CdO3Sn (space group P21/m) | PBEsol | mean electron mass 0.19 m_e
YFe2GeSi (space group I4mm), +0.75% biaxial strain in the (001) plane | mBEEF (remark: doubtful: it relaxed to a cell whose proportions differ from the given one's by over 8%) | theoretical band gap 0.00 eV
Si3CGe2 (space group I-4m2), -2.4% uniaxial strain along [110] | r2SCAN | lowest optical phonon at the zone centre (negative if imaginary) 98.33 cm⁻¹
Cd3ZnTe3S (space group Pmm2), +2% uniaxial strain along [001], other dimensions held | PET-OMat-S (machine-learned potential) | lowest optical phonon at the zone centre (negative if imaginary) 32.45 cm⁻¹
MgSe4Zn3 (space group P-43m) | PET-OMat-S (machine-learned potential) | bulk modulus 53 GPa
wurtzite-kesterite Cu2S4SiZn | HSE06 | volume 18.4 Å³/atom; vs experiment: Cu2S4SiZn (Pmn21): volume = 18.26 Å³/atom (296 K, diffraction)
CMgSbSc2 (space group P4/mmm) | PBEsol | elastic constant C33 187.4 GPa | elastic constant C44 72.35 GPa | Drude plasma energy (mean over directions) 3.426 eV | Drude plasma energy (in the basal plane) 3.205 eV | Drude plasma energy (along c) 3.830 eV | resistivity times mean free path, ρλ (mean over directions) 19.33 10⁻¹⁶ Ω m²
Al3Cu3Pt2 (space group P-62m) | optB88-vdW | volume 14.4 Å³/atom
ZrV4Mo3 (space group P4/mmm) | PBEsol | lowest optical phonon at the zone centre (negative if imaginary) 118.7 cm⁻¹ | resistivity from phonons at 300 K (in the basal plane) 25.41 μΩ cm | resistivity from phonons at 300 K (along c) 27.48 μΩ cm | electron-phonon coupling constant λ 1.097 | electrons' mean free path at 300 K 2.607 nm
Ge2SeTe (space group R3m), +3% biaxial strain in the (0001) plane | r2SCAN+rVV10 | theoretical smallest direct gap 1.138 eV
AgIn2PSe2 (space group I-4m2) | r2SCAN (remark: doubtful) | lattice thermal conductivity along the c axis at 300 K 0.902 W/(m K)
CaFe3Si6Sr2 (space group C2/m) | r2SCAN | energy of formation -0.27 eV/atom
BeS6Zn5 (space group P3m1) | PBEsol | static permittivity 8.6
AuBa2Sr2Zn (space group P-4m2) | r2SCAN+D4+SOC | density of states within about 0.4 eV of the Fermi level 1.115 states/eV per atom
AuRu2Y3 (space group P4/mmm) | PBEsol+DMFT | largest lasting moment of a d shell in the paramagnet 0.083 μB | largest instantaneous moment of a d shell 1.454 μB | mass enhancement of the quasiparticles 1.083
BiCu3S2Te2 (space group Cmm2) | r2SCAN+SOC (remark: doubtful: it includes the strain energy of another functional's geometry) | energy of formation 0.04 eV/atom